Computed values

HSEsol predicts that Ag₄SnGe (No. 1) has an atomic volume of 18.1 Å^3/atom. CHGNet 0.3.0 (machine-learned potential) predicts that Li₃Te (No. 221) has an atomic volume of 19.4 Å^3/atom. vdW-DF-cx gives Pb₃SiGe₄ (No. 38) an atomic volume of 29.4 Å^3/atom. GGA-PBEsol gives Rb₂HgO₂ (No. 139) (biaxially strained by -2% in the (110) plane) an atomic volume of 23.4 Å^3/atom. As measured, unstrained Rb2HgO2 (I4/mmm) has a volume of 24.39 Å³/atom (diffraction).